LDA+U run on C₂CuF₆O₆S₂ (space group #2), under uniaxial strain of -1.5% in the [010] direction finished: maximum local spin moment = 0.713 μ_B
rSCAN run on Cu₂MnS₃SeSi (space group #8), 5 GPa finished: maximum local spin moment = 4.315 μ_B
SOGGA run on I₆K₂NaU (space group #225) finished: maximum local spin moment = 2.874 μ_B
OFR2 run on MnO₈Re₂ (space group #164) (remark: not the ground state) finished: maximum local spin moment = 4.394 μ_B
HSE06 hybrid DFT run on MnNaO₂ (space group #13), under uniaxial strain of -0.75% in the [001] direction finished: maximum local spin moment = 3.713 μ_B [measured: unstrained MnNaO2 (C2/m): ordered moment = 2.92 μB (for Mn, neutron powder diffraction)]
LDA+U run on MgVO2 (space group C2/m) (remark: doubtful: differences from other cells or methods may come from unequal k-meshes, smearings or other settings) finished: maximum local spin moment = 2.142 μ_B
r2SCAN meta-GGA run on Cl₆LiOs (space group #148) (remark: doubtful: two programs disagree under PBEsol) finished: maximum local spin moment = 2.042 μ_B
DFT-LDA run on LiO₅PV (space group #39) finished: maximum local spin moment = 0.943 μ_B
DFT-LDA run on As₂MnMo (space group #31), 90° spin spiral finished: maximum local spin moment = 1.884 μ_B, E − E(FM start) = 119.3 meV per Mn atom
DFT (PBEsol) run on ilmenite-type GeMnO₃ (space group #148), (0001) in-plane biaxial strain of -1% finished: maximum local spin moment = 4.267 μ_B, strain energy per atom = 2.401 meV/atom, mean in-plane stress σ_∥ (positive = tensile) = -3.581 GPa [measured: GeMnO3 (R-3): ordered moment = 4.6 μB (for Mn, at 4.2 K, by neutron diffraction, on a powder)]
HSE06+D3(BJ) run on Zr2VS4Se2 (space group P3m1) finished: maximum local spin moment = 1.304 μ_B
HISS run on Hg₂MnN₄P (space group #42) finished: maximum local spin moment = 3.631 μ_B
HLE17 run on wolframite-type MoNiO₄ (space group #13) finished: maximum local spin moment = 1.605 μ_B [measured: MoNiO4 (C2/m): ordered moment = 1.62 μB (for Ni, 1.5 K, neutron powder diffraction)]
LAK run on TlTiSe2 (space group C2/c) finished: maximum local spin moment = 0.880 μ_B
DFT (PBEsol) run on beta-CrO₄P, AFM, alternating (010) planes finished: maximum local spin moment = 2.788 μ_B, energy referenced to the state obtained from a ferromagnetic (FM) initial guess = -6.91 meV per Cr atom [measured: CrO4P (β, CrVO4 type, Cmcm): ordered moment = 2.5 μB (for Cr, neutron diffraction)]
r2SCAN meta-GGA run on F₆NiPt (space group #149) finished: maximum local spin moment = 1.739 μ_B
DFT-LDA run on C₁₆H₂₄Br₄CuN₂ (space group #5), at the lattice parameters of C₁₆H₂₄Cl₄CuN₂ finished: maximum local spin moment = 0.408 μ_B
DFT-LDA run on MnS₂ (space group #186), AFM ↑↓↑↓ finished: maximum local spin moment = 2.173 μ_B, E − E(FM start) = -6.642 meV per Mn atom [measured: MnS2 (pyrite, Pa-3): ordered moment = 5 μB (for Mn)]
PBEsol+SOC run on Mg₂Mn₄SSe₄Te (space group #8) finished: maximum local spin moment = 4.322 μ_B, maximum magnitude of the site-projected orbital moment = 0.010 μ_B
DFT (PBEsol) run on HoBi2O4Cl (space group P4/mmm) finished: maximum local spin moment = 3.855 μ_B
r2SCAN meta-GGA run on Ca₂O₆RhZn (space group #12) finished: maximum local spin moment = 1.483 μ_B
HSE06 hybrid DFT run on Rb2VCl2Br4 (space group I4/mmm), spins up-up-down finished: maximum local spin moment = 1.049 μ_B
HSE06 hybrid DFT run on cubic O₃SrV (space group #221), +6.75% [110]/[001] shear strain finished: maximum local spin moment = 0.847 μ_B
HISS run on MnO₈V₃ (space group #8) finished: maximum local spin moment = 3.498 μ_B
DFT-LDA run on FeSi (space group #194), initialized in the NiAs-type phase (remark: doubtful) finished: maximum local spin moment = 0.000 μ_B, energy relative to the P213 phase = 183.2 meV/atom
rev-vdW-DF2 run on CrPS₄, nanosheet finished: maximum local spin moment = 2.751 μ_B
r2SCAN meta-GGA run on ClEu₂H₃ (space group #164), +2.4% biaxial strain parallel to (0001), zero out-of-plane strain finished: maximum local spin moment = 6.777 μ_B, strain energy per atom = 6.533 meV/atom, mean in-plane stress σ_∥ (positive = tensile) = 2.624 GPa
MS0 run on BaO₈V₃ (space group #12) finished: maximum local spin moment = 0.916 μ_B
DFT (PBEsol) run on wurtzite MnSe (remark: not the ground state) finished: maximum local spin moment = 4.244 μ_B
HSE06 hybrid DFT run on Br₆CdCrK (space group #149), (0001) in-plane biaxial strain of +0.5% finished: maximum local spin moment = 3.059 μ_B, strain energy per atom = 0.211 meV/atom, mean in-plane stress σ_∥ (positive = tensile) = 0.197 GPa
HSE06 hybrid DFT run on Ca₂CuFeO₃Se (space group #129) finished: maximum local spin moment = 4.162 μ_B [measured: Ca2CuFeO3Se (P-42m): ordered moment = 4.02 μB (for Fe, 8 K, neutron powder diffraction)]
sX-LDA run on CrN₅Ti₂Zr₂ (space group #8), FM configuration finished: maximum local spin moment = 3.037 μ_B